Calculated properties

Crystal  Symmetry  Case  Method  Result  experiment
Ag<sub>2</sub>GeHgS<sub>2</sub>Se<sub>2</sub>  C2, No. 5  -  HSE06+D3  cell volume per atom 24 Å3/atom  -
Al<sub>7</sub>La<sub>2</sub>  C2/m, No. 12  -  r2SCAN meta-GGA  formation energy -0.4 eV/atom  -
C<sub>4</sub>IrSc<sub>3</sub>  C2/m, No. 12  (111) surface plane  r2SCAN meta-GGA  E<sub>surf</sub> 2.1 J m⁻²  -
O<sub>8</sub>Pb<sub>6</sub>Sn  F-43m, No. 216  -  HSE06 hybrid DFT  HSE06 Fermi surface complexity factor for electrons 4; HSE06 conduction-band effective mass in the light-mass direction 0.85 m0; maximum eigenvalue of the electron effective mass tensor at the HSE06 level 0.85 m0; HSE06 minimum direct CB1–CB2 splitting near the CBM 0.81 eV; assured N<sub>v</sub>*K* for electrons (HSE06) 4; assured DOS mass m<sub>d</sub>* for electrons from HSE06 2.13 m0  -
orthorhombic CaHfO3  Pnma  neutral O vacancy  r2SCAN meta-GGA  total magnetic moment change ΔM upon vacancy formation 0.00 Bohr magnetons  -
MnGa2O4  Fd-3m  -  r2SCAN+U  net spin moment 0.0 μ_B/atom  -
O<sub>4</sub>SeTe  Cc, No. 9  -  r2SCAN+rVV10  G 26 GPa; elastic modulus 64 GPa  -
magnesium tin nitride  Pna2<sub>1</sub>, No. 33  -  r2SCAN (on a learned potential's structures, which DFT didn't relax again where its forces were small, with any size correction from that potential's own relaxations)  diffusion barrier of interstitial copper along the most favourable path 0.474 eV  -
sodium niobate  Pna2<sub>1</sub>, No. 33  -  r2SCANh  calculated bandgap energy 3.8 eV  NaNbO3 (perovskite, Pbcm): band gap = 3.3 eV
yttrium pyrogermanate  C2/m, No. 12  -  r2SCAN meta-GGA  formation energy -2.8 eV/atom  -
2H-CuO<sub>2</sub>Y  -  -  an optimally tuned hybrid with spin-orbit coupling  calculated bandgap energy 4.6 eV  CuO2Y (phase not stated): optical gap = 3.5 eV
NiOsSb<sub>4</sub>  P2<sub>1</sub>/c, No. 14  -  r2SCAN meta-GGA  net spin moment 0.0 μ_B/atom  -
Hf<sub>3</sub>O<sub>8</sub>Sn  P1, No. 1  -  G0W0 from r2SCAN  calculated direct–fundamental quasiparticle gap difference (G₀W₀, electron–hole interaction neglected) 0.00 eV  -
MgP<sub>4</sub>Si<sub>2</sub>Zn  I-4, No. 82  -  r2SCAN+rVV10, averaged at 300 K  direction-averaged hole mass 0.53 m0  -
Sr3Au4Al4  I-43m  -  DFT (PBEsol)  cell volume per atom 23 Å3/atom  -
niobium phosphide  P-6m2, No. 187  -  r2SCAN meta-GGA  net spin moment 0.0 μ_B/atom  -
CoAl2O4  Fd-3m  -  r2SCAN+U  net spin moment 0.0 μ_B/atom  -
Ba<sub>3</sub>GaN<sub>3</sub>  P6<sub>3</sub>/m, No. 176  (0001) surface plane  r2SCAN meta-GGA  VBM depth below vacuum 2.8 eV  -
HgLi<sub>2</sub>Se<sub>4</sub>Si  Pmn2<sub>1</sub>, No. 31  -  r2SCAN+rVV10  net spin moment 0.0 μ_B/atom  -
B<sub>3</sub>Ru<sub>7</sub>  P6<sub>3</sub>mc, No. 186  (10-11) surface plane  r2SCAN meta-GGA  E<sub>surf</sub> 2.9 J m⁻²  -
Bi6FeNb3O18  P1  -  r2SCAN meta-GGA  calculated bandgap energy 2.1 eV  -
CuGe<sub>3</sub>Y<sub>3</sub>  Imm2, No. 44  (001) surface plane  the study of adsorption in HSE06+D4 (starting from r2SCAN's structures)  HSE06+D4 adsorption energy of oxygen -1.488 eV  -
AsSe<sub>2</sub>  C2/m, No. 12  -  r2SCAN+D4  net spin moment 0.0 μ_B/atom  -
As<sub>2</sub>NiO<sub>4</sub>  P4<sub>2</sub>/mbc, No. 135  element: Ni  PBEsol+U+V  mean Hubbard parameter U from linear-response calculations 8.16 eV; average metal–ligand intersite Hubbard V from linear response 0.93 eV; d-orbital contribution to the valence band maximum from PBEsol+U+V 1 %  -
La<sub>4</sub>NiSn<sub>8</sub>  Pmm2, No. 25  -  r2SCAN+rVV10  net spin moment 0.0 μ_B/atom  -
TlSe-type GaInTe<sub>2</sub>  I4/mcm, No. 140  -  r2SCAN+rVV10  calculated bandgap energy 0.0 eV  -
NiGa7Al24N32  Cm  -  r2SCAN meta-GGA  G 125 GPa; elastic modulus 312 GPa  -
Hf<sub>3</sub>S<sub>6</sub>Sc  C2/m, No. 12  -  r2SCAN+rVV10  cell volume per atom 20 Å3/atom  -
INaO<sub>6</sub>Pb<sub>2</sub>  P2<sub>1</sub>/c, No. 14  -  r2SCAN+rVV10  density 7.98 g/cm³; E<sub>hull</sub> (compound itself excluded from the hull) -55 meV per atom; E<sub>coh</sub> 3.72 eV/atom  -
beta-magnesium molybdate  -  -  an optimally tuned hybrid with spin-orbit coupling  calculated bandgap energy 6.3 eV  optical gap = 4.97 eV (the energy at which the edge's Urbach tails converge, from 100 to 500 K, by optical absorption, on a single crystal)
TcZn16Si15O48  P1, #1  -  HSE06 hybrid DFT  calculated bandgap energy 3.1 eV  -
Ga<sub>16</sub>O<sub>32</sub>OsSn<sub>7</sub>  Cm, No. 8  -  r2SCAN meta-GGA  calculated bandgap energy 0.7 eV  -